cubic thallous chloroplatinate (Tl2PtCl6) (Fm-3m, cubic)
functional: DFT-HSE06
V/N: 27.9 Å³/atom
observed: volume = 25.79 Å³/atom (diffraction)

monoclinic AuSrO2 (C2/m, monoclinic)
functional: DFT-r2SCAN
lattice parameter along the a axis: 7.089 Å
lattice parameter b: 9.853 Å
c: 3.623 Å

cubic SnCoMnTi (F-43m, cubic), substitutional Mo on the Mn site, substituted fraction x = 1/8
functional: optB86b-vdW
remark: doubtful: it includes the strain energy of another functional's geometry
substitutional energy: 1.07 eV

Hg3STe2 (Imm2), (010) surface, 13.4 Å film
functional: DFT-PBEsol
E_surf: 0.16 J/m^2

WMoSTe3 (P21/m), sheet, 2 layers
functional: PBEsol+DMFT
maximum PM-phase persistent d-shell moment: 0.000 μ_B
max. instantaneous d moment: 1.771 μ_B

orthorhombic Cu2SiS3 (Cmc21, orthorhombic), substitutional Te on the S site (next to 3 Cu and 1 Si), substituted fraction x = 1/18
functional: DSH
calculated largest eigenvalue gap in the neighborhood of the Fermi level: 2.663 eV
calculated energy gap between occupied and unoccupied states: 2.663 eV
observed: undoped Cu2SiS3 (Cc): band gap = 2.56 eV (powder)

orthorhombic AlIn6Mg5 (Immm, orthorhombic), (001) face, t_film = 20.4 Å
functional: BEEF-vdW
density of states within about 0.2 eV of the Fermi energy: 0.425 states/eV per atom

Nb4Ni (Fmmm), (010) surface, 8.6 Å film
functional: vdW-DF-cx
work function Φ: 3.85 eV

hexagonal In3Pt2RhLa3 (P-62m, hexagonal)
functional: DFT-HSE06
density of states within about 0.2 eV of the Fermi energy: 0.614 states/eV per atom

SrIrRh2Ga4 (R-3m), neutral Ir-on-Ga antisite (13-fold site), 32-atom cell, from the pure elements
functional: DFT-PBEsol
defect formation energy: 2.13 eV

In5Ag, (010) slab, roughly 13 Å in thickness, outermost In sites occupied by Cd
functional: DFT-HSE06
remark: doubtful
density of states within about 0.2 eV of the Fermi energy: 0.356 states/eV per atom

K5SrNa2Ag4As4 (P1), far pair
functional: DFT-HSE06
calculated largest eigenvalue gap in the neighborhood of the Fermi level: 1.305 eV
calculated energy gap between occupied and unoccupied states: 0.000 eV

Ba2CaAg2S4 (C2/m), neutral Ca vacancy, 36-atom cell, from the pure elements
functional: MS1
remark: doubtful: it includes the strain energy of another functional's geometry
defect formation energy: 6.17 eV

tetragonal Cd4SSe2Te (I-42m, tetragonal)
functional: DFT-r2SCAN
E_form: -0.72 eV per atom

hexagonal AlIn2N3 (P63mc, hexagonal), substitutional Ga on the Al site, substituted fraction x = 1/8
functional: DFT-PBEsol
calculated largest eigenvalue gap in the neighborhood of the Fermi level: 0.407 eV
calculated energy gap between occupied and unoccupied states: 0.407 eV

triclinic Sn5Ge6Si5 (P1, triclinic), neutral Sn monovacancy (site 1 of 5), vs. pure elements, 32 atoms/cell
functional: r2SCAN+SOC
remark: doubtful: it includes the strain energy of another functional's geometry
defect formation energy: 2.47 eV